DFT results

1. IrOsSbTeSeS (space group P21), (101) surface: r2SCAN+rVV10 (remark: may be polar) surface energy γ 1.51 J/m²
2. BeY2B2O7 (space group #113): an estimate of Ce³⁺'s light (PBEsol ΔSCF and a learned potential's force constants) predicted Stokes shift ΔS of the Ce³⁺ activator 0.11 eV, est. emission FWHM per band (Ce³⁺ doublet, 300 K) 144 meV
3. LiBa2BiSe (space group P63/mmc): r2SCAN bulk modulus 33 GPa
4. Y2LaSbN (space group #63): r2SCAN net spin moment 0.00 μB/atom